Computed values

rocksalt scandium monosulfide, (110) surface, film thickness 5.5 Å by DFT-LDA → calculated band-gap energy 0.00 eV; vs measured: bulk ScS (Fm-3m): band gap 0 eV (metallic, no gap)
osmium diantimonide (OsSb₂) (space group Pnnm) by SevenNet-0 (machine-learned potential) → atomic volume 22.3 Å³/atom; vs measured: volume 20.95 Å³/atom (diffraction)
AuCd (space group P6̄m2) by DFT (PBEsol) → DOS within ~0.2 eV of EF 0.325 states/eV per atom, average electron speed at the Fermi level 11.29 10⁵ m/s
epsilon-tungsten semicarbide by DFT (PBEsol) → DOS within ~0.4 eV of EF 0.574 states/eV per atom
Sn4GeSeTe4 (space group R3m), (11-20) surface, 8.7 Å film by r2SCAN meta-GGA → average nearest-neighbor distance 2.845 Å, film thickness measured between the outermost atomic centers 6.722 Å, min. internuclear distance 2.574 Å
cubic strontium stannate (space group Pm3̄m), Bi at the Sn position, 1/8 substitution by PBE+D3(BJ) (remark: doubtful: it includes the strain energy of another functional's geometry) → ΔE_sub 3.17 eV
TiTaSi₄ (space group P1̄), Ni at the Si position (next to 4 Si, 3 Ta and 1 Ti), 1/24 substitution by DFT (PBE) → ΔE_sub -1.47 eV
titanium orthosilicate (TiSiO₄) (space group Cmmm), (010) surface, film thickness 9.5 Å by LDA+U → valence band maximum below the vacuum level 7.62 eV
CoCu (space group P2/m) by MEAM (force field) → bulk modulus 180 GPa
In₂Ga₂SSe₃ (space group P3m1), Ge at the Ga position (next to 1 Ga and 3 Se), 1/8 substitution by DFT-LDA (remark: doubtful: the moment doesn't fit the electron count, so bands are partly filled on this k-mesh) → total spin magnetic moment of the cell 0.549 μ_B, maximum local spin moment 0.104 μ_B
Cd₂Zn₄S₃Te₂Se (space group Cm) by r2SCAN+SOC (remark: doubtful: it includes the strain energy of another functional's geometry) → E_form -0.71 eV per atom
magnesium metatitanate (MgTiO₃), neutral Ti on the Mg site in a sheet, supercell size: 30 atoms, reference: pure elements by r2SCAN meta-GGA → ΔEf 0.65 eV
CaMg₂Bi₂ (space group P3̄m1), (112̄0) surface, film thickness 4.8 Å by HSE06 hybrid DFT → valence band maximum below the vacuum level 4.81 eV
W2Mo (space group P-3m1), (10-10) surface, 15.4 Å film by DFT-LDA → DOS within ~0.2 eV of EF 0.601 states/eV per atom
TaGeSi (space group P3₂12) by DFT (PBEsol) → atomic volume 15.1 Å³/atom
ordered Hf₀.₅Zr₀.₅O₂ (space group P2₁), (100) surface, film thickness 15.3 Å by DFT (PBE) → calculated band-gap energy 3.50 eV
InGaPSb (space group R3m), (11-20) surface, 8.4 Å film by PW91 → valence band maximum below the vacuum level 4.71 eV
Na₃Cu₂F₅ (space group I4/mmm), (110) surface, film thickness 9.5 Å by DFT (PBEsol) → conduction band minimum below the vacuum level 3.44 eV
ordered W₀.₅Mo₀.₅ (space group P2₁/m), (001) surface, film thickness 15.6 Å by DFT-LDA → DOS within ~0.2 eV of EF 0.644 states/eV per atom
TiHfCN (space group R3m), neutral O interstitial, supercell size: 28 atoms, reference: pure elements by DFT (PBEsol) → ΔEf 0.68 eV
TiGeSb, slab model of the (100) surface, thickness ≈ 7 Å, Lu substituted for the outermost Sb by DFT (PBE) → work function 3.27 eV
Ge₂Sn (space group P3̄m1), (112̄0) surface, hydrogen-terminated film, 4.3 Å thick by r2SCAN meta-GGA → valence band maximum below the vacuum level 5.11 eV
gallium(II) sulfide (GaS) (space group R3m) by PET-MAD-S 1.6+D3(BJ) (machine-learned potential) → E_form -0.85 eV per atom; vs measured: GaS (P63/mmc): formation enthalpy -210 kJ/mol (298 K)
RbAu₄In₂ (space group I4/mcm), neutral In-site vacancy, supercell size: 28 atoms, reference: pure elements by DFT (PBEsol) → ΔEf 1.64 eV
nickel (Ni), slab model of the (111) surface, thickness ≈ 10 Å, Ag substituted for the outermost Ni by DFT (PBE) → DOS within ~0.2 eV of EF 1.177 states/eV per atom, DOS spin polarization near EF -69.64 %, maximum local spin moment 0.729 μ_B
6H-zinc(II) sulfide (space group P6₃mc), Al at the Zn position (site 2 of 3), 1/18 substitution by PBE+D3(BJ) (remark: doubtful: it includes the strain energy of another functional's geometry) → ΔE_sub 1.36 eV
Mn₂RuGe (space group F4̄3m) by vdW-DF (remark: doubtful) → DOS within ~0.4 eV of EF 0.509 states/eV per atom, maximum local spin moment 2.677 μ_B
zirconium diphosphide (ZrP₂) (space group Pnma), (010) surface, film thickness 5.3 Å by SevenNet-0 (machine-learned potential) → specific surface energy 1.12 J/m²
bcc Fe (space group Im-3m) by DFT (PBE) → atomic volume 11.5 Å³/atom; vs measured: volume 11.64 Å³/atom (10 K, diffraction)
BiInSe3 (space group R3m), sheet, 1 layer by PBE+D3(BJ) → average nearest-neighbor distance 2.795 Å, vertical distance between the top and bottom atoms 6.713 Å, lattice parameter a 4.039 Å
stannous oxide (SnO) (space group Pmn2₁), 2D sheet, 2-layer by DFT-LDA → conduction band minimum below the vacuum level 3.52 eV; vs measured: SnO (P4/nmm): electron affinity 3.8 eV (printed film about 4 nm thick, UPS)
CrNbSeS₃, 2D sheet by DFT (PBEsol) (remark: doubtful) → work function 5.38 eV